Simulation summary

| Crystal | Space group | Case | Functional | Remark | Result | experimental value |
|---|---|---|---|---|---|---|
| GaAl₂N₃ | P3m1, No. 156 | (0001) in-plane biaxial strain of -2% | GGA-PBE | - | calculated minimum direct energy gap 2.934 eV | GaAl2N3 (alloy, P63mc): band gap 4.87 eV (film, optical transmittance and reflectance) |
| NbSiC₂ | P3m1, No. 156 | - | r2SCAN meta-GGA | - | average v_F 2.975 10⁵ m/s; modulus of rigidity (Hill average) 95.51 GPa; Hill-averaged Young's modulus 247.0 GPa; C11 358.2 GPa; C12 120.8 GPa; C13 114.2 GPa | - |
| Ti | Fm3̄m, No. 225 | +1.6% biaxial (111) strain at constant perpendicular cell length | GGA-PBEsol | - | resistivity–mean free path product in the basal plane 5.355 10⁻¹⁶ Ω m²; ρλ along the c-axis 5.675 10⁻¹⁶ Ω m²; strain energy per atom 6.901 meV per atom; mean in-plane stress σ_∥ (positive = tensile) 4.061 GPa | - |
| half-Heusler LiAlSi | - | (110) in-plane biaxial strain of +1% | MACE-MPA-0 (machine-learned potential) | - | strain energy per atom 1.389 meV per atom; mean in-plane stress σ_∥ (positive = tensile) 1.271 GPa | - |
| Ta₂Ag | P3̄m1, No. 164 | lattice fixed to that of Mo₂Ag | r2SCAN meta-GGA | - | calculated E_g 0.0 eV | - |
| BN | P-6m2 | - | PBEsol on HSE06 bands + SOC | - | electron mobility (directional average, 300 K) 35.15 cm2/V·s; in-plane (basal) electron mobility at 300 K 50.63 cm2/V·s; c-axis component of the electron mobility tensor at 300 K 4.177 cm2/V·s; μ_p at 300 K (isotropic average) 92.00 cm2/V·s; basal-plane hole mobility at 300 K 133.7 cm2/V·s; hole mobility along the c axis at 300 K 8.631 cm2/V·s | BN (cubic, F-43m): electron mobility 200 cm²/(V s) (300 K), hole mobility 500 cm²/(V s) (5e+18 carriers per cm³, Hall mobility, p-type), hole mobility 500 cm²/(V s) (300 K, p-type, acceptor concentration 5e18 cm-3); BN (zincblende, F-43m): electron mobility 200 cm²/(V s) (n-type, highest achieved, donor density 6e16 cm-3) |
| PtCuAl | P3m1, No. 156 | - | EAM (force field) | doubtful: it relaxed to a cell whose proportions differ from the given one's by over 8% | C44 39.13 GPa; Poisson's ratio (Voigt–Reuss–Hill average) 0.359; speed of sound (longitudinal, polycrystalline) 4.297 km/s; S-wave velocity of the polycrystalline material 2.016 km/s; θ_D from elastic constants 280.5 K | - |
| In₂AlNP₂ | Imm2, No. 44 | - | SevenNet-l3i5 (machine-learned potential) | - | formation energy from the elements -0.2 eV/atom | - |
| ZrNbMoC₂ | R3m, No. 160 | - | GGA-PBEsol | - | K_0 233 GPa | - |
| zinc-blende CdTe | F-43m | +1.5% biaxial strain in the (001) plane, other dimensions held | GGA-PBEsol | - | hole effective mass m_h* harmonically averaged over directions 0.123 mₑ; strain energy per atom 3.557 meV per atom; mean in-plane stress σ_∥ (positive = tensile) 1.241 GPa | unstrained CdTe (F-43m): hole mass 0.72 m_e |
| GaN | - | - | HSE06@PBE | - | calculated E_g 3.2 eV | band gap 3.4 eV (wurtzite, at Γ) |
| hexagonal TaB₂ | - | - | GGA-PBEsol | - | C33 482.2 GPa; C44 227.7 GPa; Poisson's ratio (Voigt–Reuss–Hill average) 0.227; speed of sound (longitudinal, polycrystalline) 6.973 km/s; S-wave velocity of the polycrystalline material 4.143 km/s; θ_D from elastic constants 656.0 K | Debye temperature 452 K (calorimetric, low-temperature heat capacity) |